formula, space group, experiment, method, volume per atom [A^3/atom]
rock-salt KCl, -, "volume = 31.08 Å³/atom (298 K, diffraction)", PET-OMat-S (machine-learned potential), 32.5
C2 Fe1 Mg2 Ni4 Rh1, I4/mmm, -, DFT (PBEsol), 11.0